Computed values

Calculations on rock-salt lanthanum monosulfide (biaxially strained by -1% in the (001) plane) with DFT-PBEsol yield a volume of 24 Å³ per atom. As measured, unstrained LaS (Fm-3m) has a volume of 25.08 Å³/atom (diffraction).
Calculations on orthorhombic BN (boron nitride) (Fmm2) (at 4 GPa) with GFN1-xTB (tight binding) yield a volume of 8 Å³ per atom. In the lab, BN (F-43m) at ambient pressure shows a volume of 5.91 Å³/atom (diffraction).
Calculations on CuAu-ordered Ga0.5Al0.5N (biaxially strained by -0.5% in the (001) plane) with PBE+D3 yield a volume of 11 Å³ per atom.
With DFT-PBEsol, we obtain for cubic LiI (lithium iodide) (Fm-3m) (at 2 GPa) a volume of 24 Å³ per atom. When LiI (Fm-3m) at ambient pressure is measured, the volume is 27.00 Å³/atom (diffraction).
Calculations on GaP (gallium phosphide) with WC yield a volume of 21 Å³ per atom. As measured, it has a volume of 20.24 Å³/atom (diffraction).
Calculations on rhombohedral NaNCO (R3m) (at 7.5 GPa) with SCAN yield a volume of 11 Å³ per atom. When NaNCO (R3m) at ambient pressure is measured, the volume is 13.93 Å³/atom (diffraction).
With DFT-PBEsol, we obtain for tetragonal silver indium sulfide a volume of 24 Å³ per atom. Measurements on it find a volume of 24.16 Å³/atom (diffraction).
With Vashishta (force field), we obtain for InP (indium phosphide) (+2.4% uniaxial strain parallel to [111]) a volume of 26 Å³ per atom. As measured, unstrained InP (F-43m) has a volume of 25.03 Å³/atom (diffraction).
With DFT-PBEsol, we obtain for cubic WGe2Ru (Fm-3m) a volume of 14 Å³ per atom.
Calculations on GaInP2 (P3m1) with DFT-PBEsol yield a volume of 23 Å³ per atom.
With DFT-r2SCAN, we obtain for Nb2SC MAX phase a volume of 14 Å³ per atom.
Calculations on 2H-silver indium oxide with PET-OMat-S+D3(BJ) (machine-learned potential) yield a volume of 15 Å³ per atom. Measurements on AgInO2 (R-3m) find a volume of 14.63 Å³/atom (diffraction).
Calculations on beta-quartz-type beryllium fluoride with DFT-r2SCAN (remark: doubtful) yield a volume of 12 Å³ per atom. When it is measured, the volume is 12.43 Å³/atom (diffraction).
Calculations on hexagonal MoAl2 (P6/mmm) with DFT-PBEsol yield a volume of 15 Å³ per atom.
Calculations on rock-salt KBr (Fm-3m) with PET-OMAD-S (machine-learned potential) yield a volume of 35 Å³ per atom. Experiment gives KBr (Fm-3m) a volume of 35.94 Å³/atom (diffraction).
Calculations on tetragonal ordered HgSe0.5S0.5 (P-4m2) with DFT-PBEsol yield a volume of 27 Å³ per atom.